{"compound": "cubic GeTe", "space_group": "Fm-3m", "system": "at 8 GPa", "measured": "GeTe (Fm-3m) at ambient pressure: volume = 26.81 Å³/atom (diffraction)", "method": "PET-OMat-S (machine-learned potential)", "mean atomic volume [Å³/atom]": 23.8}
{"compound": "tetragonal Gd3S2F4", "space_group": "I4/mmm", "system": "-1.5% uniaxial deformation along [001]", "method": "HSEsol", "mean atomic volume [Å³/atom]": 15.9}
{"compound": "tetragonal Sr2Pd3Sb4", "space_group": "P-4m2", "method": "r2SCAN", "mean atomic volume [Å³/atom]": 25.7}
{"compound": "tetragonal Ca2TiO4", "space_group": "P4122", "method": "PET-OMAD-S (machine-learned potential)", "mean atomic volume [Å³/atom]": 13.3}
{"compound": "orthorhombic Sr2Rh2Fe", "space_group": "Immm", "method": "PET-OMat-S (machine-learned potential)", "remark": "not the ground state", "mean atomic volume [Å³/atom]": 22.6}
{"compound": "orthorhombic Hf3SnO8", "space_group": "Cmmm", "method": "PBEsol", "mean atomic volume [Å³/atom]": 10.8}
{"compound": "tetragonal ordered Ta3W0.5Mo0.5", "space_group": "I4/mmm", "method": "PET-OMAD-S (machine-learned potential)", "mean atomic volume [Å³/atom]": 17.1}
{"compound": "Cd3ZnS3Te", "space_group": "P3m1", "system": "+1% uniaxial strain along [11-20]", "method": "PBEsol", "mean atomic volume [Å³/atom]": 25.6}
{"compound": "triclinic AlSe2", "space_group": "P1", "method": "rev-vdW-DF2", "mean atomic volume [Å³/atom]": 24.4}
{"compound": "trigonal Li3YAs2", "space_group": "P-3m1", "method": "PBEsol", "mean atomic volume [Å³/atom]": 17.0}
{"compound": "orthorhombic W3C", "space_group": "Pnma", "method": "r2SCAN", "mean atomic volume [Å³/atom]": 13.0}
{"compound": "monoclinic ordered ZnS0.5Se0.5", "space_group": "Cm", "system": "+1% uniaxial deformation along [100]", "method": "MACE-MPA-0 (machine-learned potential)", "mean atomic volume [Å³/atom]": 22.1}